1. NaLiBe₂Sb₂ [No. 164]: PET-OMAD-S (machine-learned potential) (remark: without LO-TO splitting) highest optical phonon frequency at Γ 468 1/cm
2. NiAgTe [F-43m]: PBEsol (remark: without LO-TO splitting) highest optical phonon frequency at Γ 192 1/cm
3. silicon carbide [No. 44]: r²SCAN (remark: without LO-TO splitting) highest optical phonon frequency at Γ 885 1/cm; vs expt.: SiC (3-layer polytype, F-43m): highest zone-centre phonon 795 cm⁻¹ (Raman)
4. roquesite (copper indium sulfide): AM05 (remark: without LO-TO splitting) highest optical phonon frequency at Γ 320 1/cm; vs expt.: highest zone-centre phonon 328 cm⁻¹ (infrared spectroscopy)
5. cubic spinel CdV₂O₄: r²SCAN (remark: not the ground state; doubtful: the run may have ended in a false, metastable or unconverged electronic or spin state; without LO-TO splitting) highest optical phonon frequency at Γ 678 1/cm
6. Li₂BaSbP [No. 107]: PBEsol (remark: without LO-TO splitting) highest optical phonon frequency at Γ 376 1/cm
7. Ta₅Pd₂ [No. 139]: PBEsol (remark: without LO-TO splitting) highest optical phonon frequency at Γ 191 1/cm
8. HfNb3Si2C6 [P3m1], on the lattice of HfTi3Si2C6: r²SCAN (remark: without LO-TO splitting) highest optical phonon frequency at Γ 773 1/cm
9. BaMg₂O₃ [No. 71], -0.8% (100) biaxial strain: r²SCAN (remark: without LO-TO splitting) highest optical phonon frequency at Γ 547 1/cm
10. CsRbS2 [Imm2]: SevenNet-0 (machine-learned potential) (remark: without LO-TO splitting) highest optical phonon frequency at Γ 480 1/cm
11. Hg2Zn3S5 [R3m], +1% uniaxial strain along [11-20]: HSE06 (remark: without LO-TO splitting) highest optical phonon frequency at Γ 334 1/cm
12. Br₂ICl [No. 12]: r2SCAN+D3(BJ) (remark: doubtful: it relaxed to a cell whose proportions differ from the given one's by over 8%; without LO-TO splitting) highest optical phonon frequency at Γ 262 1/cm